First-principles data

monoclinic MoWS₂Se₂ (No. 6), atomically thin sheet, 3-layer by r²SCAN -> calculated energy gap 0.24 eV [experiment: MoWS2Se2 (alloy, P63/mmc): optical gap 1.74 eV (nanostructure, UV-Vis absorbance)]
Ni8Ge5Si3 (Pm) by PW91 -> calculated energy gap 0.00 eV
(110)-oriented cubic AlYLuMg surface (No. 216), 7.6 Å thin film by PBE -> calculated energy gap 0.00 eV
monoclinic InAsS₄ (No. 10), atomically thin sheet, 2-layer by PBE+D3(BJ) -> calculated energy gap 0.00 eV
indium metal, slab cut parallel to the (110) plane, slab thickness of about 10 Å by PBE -> calculated energy gap 0.00 eV
tetragonal TiHfMg₂O₆ (No. 123) by HSE06 -> calculated energy gap 2.54 eV
monoclinic Mg₂Na₂SbP (No. 8) by HSE03 -> calculated energy gap 0.85 eV
(100)-oriented tetragonal Al₂GaP₃ surface (No. 119), 3.9 Å thin film by PBEsol -> calculated energy gap 2.10 eV
(110)-oriented chalcopyrite cadmium germanium diarsenide surface, 6.3 Å thin film by HSE06+D3(BJ) -> calculated energy gap 1.05 eV [experiment: bulk CdGeAs2 (I-42d): band gap 0.57 eV]
(100)-oriented orthorhombic ordered CdS₀.₈Se₀.₂ surface (No. 44), 4.2 Å thin film by HSE06@PBE -> calculated energy gap 2.92 eV
(010)-oriented orthorhombic copper germanium selenide surface (No. 44), 17.8 Å thin film by PBE -> calculated energy gap 0.00 eV [experiment: bulk Cu2GeSe3 (Imm2): band gap 0.78 eV]
monoclinic GaSc₂Y₃N₆ (No. 10) by HSE06 -> calculated energy gap 1.43 eV
monoclinic MnPbCl₂I₂ (No. 10) by HSE06 (remark: doubtful: the step to a band edge, which was taken from another method's bands, may not hold here) -> calculated energy gap 3.30 eV
zinc-blende GaN (F-43m) by HSEsol -> calculated energy gap 2.70 eV [experiment: band gap 3.3 eV (cubic)]
(110)-oriented tetragonal Ni₂Pd₂Co surface (No. 107), 5.6 Å thin film by PBEsol -> calculated energy gap 0.00 eV
(100)-oriented tetragonal ordered Sn₀.₅Ge₀.₅O₂ surface (No. 113), 9.2 Å thin film by r²SCAN -> calculated energy gap 2.28 eV
(100)-oriented theta-aluminum(III) oxide surface, 11.4 Å thin film by HSE06@PBE -> calculated energy gap 6.34 eV [experiment: bulk Al2O3 (θ, C2/m): band gap 7.4 eV]
(110)-oriented β-nickel monoaluminide surface, 12.1 Å thin film by PBEsol -> calculated energy gap 0.00 eV [experiment: bulk NiAl (CsCl structure, Pm-3m): band gap 0 eV (metallic, no gap)]
(001)-oriented alpha-CrSr₂O₄ surface (No. 139), 6.3 Å thin film by r²SCAN -> calculated energy gap 0.00 eV [experiment: CrSr2O4 (I4/mmm): band gap 0.3 eV (film, in-plane optical conductivity)]
molybdenum, slab cut parallel to the (111) plane, slab thickness of about 13 Å by PBE -> calculated energy gap 0.00 eV
monoclinic W₄Ag₂YLaO₁₆ (No. 5) by PBEsol -> calculated energy gap 2.75 eV
cubic PbSn₃Pt₄Ti₄ (No. 215) by r2SCANh -> calculated energy gap 1.46 eV
(100)-oriented tetragonal lanthanum silver oxysulfide surface (No. 129), 8.2 Å thin film by PBEsol -> calculated energy gap 1.50 eV
(001)-oriented CrB-type YbSi surface, 3.8 Å thin film by PBEsol (remark: 4f levels left out) -> calculated energy gap 0.00 eV
(100)-oriented orthorhombic ordered Ga₀.₂Al₀.₈P surface (No. 44), 5.8 Å thin film by LDA -> calculated energy gap 0.30 eV
Zn₂CaSb₂, slab cut parallel to the (101̄1) plane, t ≈ 14 Å, outermost Zn atoms replaced with Sn by vdW-DF-cx -> calculated energy gap 0.48 eV
anduoite (ruthenium diarsenide), (010) slab, 15.4 Å thin film by PBEsol -> calculated energy gap 0.18 eV [experiment: bulk RuAs2 (Pnnm): band gap 0.69 eV (powder, temperature-dependent resistivity)]
monoclinic SnGeSiN₄ (No. 11) by r2SCAN+D3(BJ) -> calculated energy gap 2.25 eV
orthorhombic LuLaO₂Cl₂ (No. 74) by r²SCAN -> calculated energy gap 5.00 eV
W2S3Se (Cm), sheet, 2 layers by HSE06 -> calculated energy gap 1.85 eV
monoclinic ZnLi₂Ge₂O₆ (No. 3) by r²SCAN -> calculated energy gap 3.30 eV
(112̄0)-oriented rhombohedral AlGaPSb surface (No. 160), 4.1 Å thin film by PBE -> calculated energy gap 1.66 eV